Calculated properties

Task: estimate the PBEsol result for the (010) facet of Mg2Zn2STe3 (space group Cm) (8.5 Å thick film).
Answer: mean nearest-neighbour (NN) spacing 2.479 Å, geometric slab thickness excluding atomic radii 7.347 Å and shortest interatomic distance 2.285 Å

Q: What does PBE give for the (110) facet of inverse Heusler Mn2CoSi (space group F-43m) (7.9 Å thick film) (remark: doubtful)?
A: The DOS within ~0.2 eV of E_F is 0.834 states/eV per atom, the spin polarization around the Fermi energy is 5.64 % and the highest spin moment of any atom is 3.018 Bohr magnetons.

Task: estimate the LDA result for S substituting for C (next to 3 Nb and 2 Ta) in TaNbC2 (space group P-6m2) (1 in 16).
Answer: DOS within ~0.4 eV of E_F 0.414 states/eV per atom

Task: estimate the GLLB-SC result for a sheet of BN (space group P-6m2) (2 layers).
Answer: calculated direct band gap 7.700 eV
Experiment gives BN (hexagonal (h-BN), P63/mmc) a smallest direct gap of 6.4 eV (film, 300 K, photocurrent spectroscopy).

Q: What does PET-OMat-S (machine-learned potential) give for CoNiIn2 (space group P4/mmm)?
A: The atomic volume is 15.5 Å³/atom.

Q: What does PBE+D3 give for the (001) facet of strontianite (strontium carbonate) (12.7 Å thick film)?
A: The EA is 0.59 eV.

Q: What does LDA give for SbAsI6 (space group R3)?
A: The calculated bandgap energy is 1.90 eV.

Q: What does PBE+D3(BJ) give for a chlorine-on-sulfur substitution (next to 1 Pt and 2 Sn) in SnPtS4 (space group P2/m) (1 out of 16)?
A: The a-axis length is 5.331 Å, the lattice parameter b is 3.634 Å, the lattice parameter c is 6.264 Å, the mean dopant-site bond length (CN = 3) is 2.733 Å and the volume change per atom is 0.664 %.